formula, space group, system, theory, remark, result, experiment
Y6WO12 (yttrium tungsten oxide), No. 148, -1% uniaxial strain along [0001], HSE12s, -, calculated minimum vertical band gap 4.861 eV, -
Ca2UAs2O10, No. 12, -, GGA-PBEsol, -, calculated minimum vertical band gap 2.082 eV, -
germanium diselenide, No. 122, -, HISS, -, calculated minimum vertical band gap 3.206 eV, GeSe2 (P21/c): band gap 2.74 eV (at an unstated temperature)
Sn2Pb2SSe3, No. 156, -, GGA-PBEsol, -, calculated minimum vertical band gap 0.601 eV, -
C22H8S6, P-1, -, HISS, -, calculated minimum vertical band gap 1.428 eV, -
SrMgSi (strontium magnesium silicide), No. 62, -2% uniaxial strain along [100], revM11, doubtful, calculated minimum vertical band gap 4.174 eV, -
SrAl2S4, I422, on the lattice of BaAl2S4, r²SCAN, -, calculated minimum vertical band gap 4.400 eV, -
cubic CsPbCl3, Pm-3m, -, PBEsol+D3(BJ), -, calculated minimum vertical band gap 1.809 eV, -
ScGe2SbTe5, No. 156, +2% biaxial strain in the (0001) plane, evGW0@PBEsol, -, calculated minimum vertical band gap 0.664 eV, -
MgPb4SSe4, I4/m, "+1% biaxial strain in the (001) plane, other dimensions held", GGA-PBEsol, "doubtful: the k-points may have missed a band edge, or a crossing of bands", calculated minimum vertical band gap 0.826 eV, -
8H-silicon carbide, No. 186, +1.8% shear strain between [11-20] and [1-100], GW (G0W0@HSE06), -, calculated minimum vertical band gap 3.985 eV; median energy of optical excitations 8.809 eV, "unstrained SiC (3C, F-43m): smallest direct gap 6.0 eV (298 K)"
zinc tungstate, No. 13, +2% biaxial strain in the (010) plane, GAM, -, calculated minimum vertical band gap 3.118 eV, -
InAl4PSb4, No. 82, at 0.5 GPa, evGW0@r2SCAN, -, calculated minimum vertical band gap 2.104 eV, -
F, P21/c, -, evGW0@r2SCAN, -, calculated minimum vertical band gap 11.33 eV, -
C4Br4S3, No. 2, at 2 GPa, TASK, -, calculated minimum vertical band gap 1.964 eV, -
lutetium iodide, No. 176, -, rev-vdW-DF2, -, calculated minimum vertical band gap 2.204 eV, LuI3 (R-3): band gap 4.2 eV